Calculated properties

In₃Ga₂As₄Sb (space group R3m), +1% isotropic strain within the (0001) plane
functional: MACE-MPA-0 (machine-learned potential)
elastic strain energy: 1.640 meV per atom
mean in-plane stress σ∥ (positive = tensile): 0.908 GPa

Si₅C (space group Imm2), at a pressure of 6 GPa
functional: PBEsol
lattice constant a: 3.463 Å
b lattice parameter: 10.67 Å
c-axis length: 5.013 Å
mass density: 2.733 g cm⁻³
avg. NN distance rNN: 2.027 Å
shortest Si–neighbor distance in the first coordination shell: 1.878 Å

Ta₂V₂WMo intermetallic (space group P4mm)
functional: HSE06
average volume per atom: 16 Å³/atom

SrHg₂Mg₂ intermetallic (space group I4/mmm)
functional: HSE06
calculated electronic band gap: 0.0 eV

TaRhSn (space group F-43m)
functional: PBEsol
average volume per atom: 19 Å³/atom

Al3NbO7 (space group Cmcm)
functional: SevenNet-l3i5 (machine-learned potential)
average volume per atom: 13 Å³/atom

CdPb2I6 (space group C2/m)
functional: LDA
me*: 0.38 m_e

lanthanum yttrium oxide (LaYO₃) (space group P2₁/m)
functional: r2SCAN+D3(BJ)
wavenumber of the lowest-lying optical phonon at the Brillouin zone centre (negative if imaginary): 92.63 cm^-1
average ε∞: 3.546
zero-frequency electronic refractive index (directional average): 1.883

Ru₂AlGa intermetallic (space group P4/mmm)
functional: r2SCAN
wavenumber of the lowest-lying optical phonon at the Brillouin zone centre (negative if imaginary): 96.59 cm^-1

iron oxide (FeO₄) (space group I-42m), at a pressure of 6 GPa
functional: r2SCAN+D3(BJ)
remark: without LO-TO splitting
highest-frequency Γ mode without LO–TO splitting: 1011 cm^-1

manganese iron hafnium antimonide (Mn₂FeHf₃Sb₆) (space group P-31m)
functional: mTASK
net magnetization: 1.1 μB per atom

CaHe2ZrF6 (space group Fm-3m)
functional: PBEsol
wavenumber of the lowest-lying optical phonon at the Brillouin zone centre (negative if imaginary): 50.85 cm^-1
average ε∞: 2.030
zero-frequency electronic refractive index (directional average): 1.425
linear birefringence (e-ray index minus o-ray index): 0.000

RbLi₂BiBr₃Cl₃ (space group P1), +0.5% isotropic strain within the (100) plane
functional: LDA
average volume per atom: 30 Å³/atom

8H-SiC (space group P63mc), at 2 GPa
functional: PBEsol
total (electronic + ionic) dielectric constant: 11
measured: SiC (α, 6H, P63mc) at ambient pressure: static permittivity 10.2

InAl2P2As (space group Imm2)
functional: PET-OMAD-S (machine-learned potential)
E_form: -0.4 eV atom⁻¹

V2Ni4Al3Ga3 (space group I4/mmm)
functional: MACE-MPA-0 (machine-learned potential)
average volume per atom: 13 Å³/atom

indium titanium fluoride (In₂TiF₆) (space group C2/m)
functional: r2SCAN
remark: doubtful: it relaxed to a cell whose proportions differ from the given one's by over 8%
calculated lowest direct band-gap energy E_dir: 1.853 eV

CaLaInSn (space group F-43m)
functional: PBEsol
DOS near EF (about ±0.2 eV): 0.616 states/eV per atom
mean carrier speed at the Fermi energy: 5.913 10⁵ m/s
modulus of rigidity (Hill average): 19.35 GPa
Young's modulus (Voigt–Reuss–Hill average): 51.10 GPa
elastic constant C11: 56.23 GPa
elastic constant C12: 43.04 GPa

copper silver aluminum oxide (CuAgAl₂O₄) (space group P-6m2), (1,1) superlattice
functional: r2SCAN
maximum zone-centre vibrational frequency of the computational cell: 835.4 cm^-1

Y2HfNbSi2 (space group P-4m2)
functional: r2SCAN+D3(BJ)-ATM
E_form: -0.7 eV atom⁻¹

WPt₂Ni intermetallic (space group I-4m2)
functional: PBEsol
(ρλ)_avg over directions: 10.26 10⁻¹⁶ Ω m²
bulk resistivity × MFP, basal plane: 8.035 10⁻¹⁶ Ω m²
ρ × λ parallel to the c axis: 23.02 10⁻¹⁶ Ω m²
Hill-averaged Poisson ratio: 0.330
polycrystalline longitudinal sound velocity: 4.922 km s⁻¹
transverse wave speed cT in a polycrystalline solid: 2.480 km s⁻¹

silver nickel aluminum oxide (AgNi₂AlO₄) (space group I-42m), at the lattice parameters of AgZn₂AlO₄
functional: PBEsol
net magnetization: 0.5 μB per atom

Na₃GaP₂O₈ (space group C2/m)
functional: r2SCAN
remark: without LO-TO splitting
highest-frequency Γ mode without LO–TO splitting: 1187 cm^-1

HfTiMoPd intermetallic (space group P4mm)
functional: PBEsol
average volume per atom: 16 Å³/atom

hafnium tantalum carbide (Hf₃TaC₄) (space group P4/mmm)
functional: PBEsol
E_form: -0.9 eV atom⁻¹

ZrTiSe4 (space group P2/m), +1.5% biaxial strain in the (100) plane
functional: rVV10
maximum first-shell bond length around zirconium: 2.716 Å
strain component in the direction normal to (100): -0.987 %

TiPt6Pd (space group P4/mmm), at 10 GPa
functional: PBEsol
remark: without LO-TO splitting
highest-frequency Γ mode without LO–TO splitting: 223 cm^-1

Ba₃HfZrTiO₉ (space group P3m1)
functional: LDA
average ε∞: 5.363
zero-frequency electronic refractive index (directional average): 2.316
linear birefringence (e-ray index minus o-ray index): -0.005

cobalt niobium silicide (Co₂NbSi₂) (space group I4/mmm)
functional: PBEsol
K0: 223 GPa

orthorhombic lanthanum scandate (space group Pnma), [010] axis strained uniaxially by +1.2%
functional: HSE06
calculated lowest direct band-gap energy E_dir: 5.849 eV
measured: unstrained LaScO3 (Pnma): band gap 6.0 eV (onset of optical conductivity)

InB₄N₃As₂ (space group R3m)
functional: HSE06
E_form: 0.1 eV atom⁻¹

KAg₂SbSe₄ (space group I-42m), -0.5% isotropic strain within the (100) plane
functional: r2SCAN
average volume per atom: 29 Å³/atom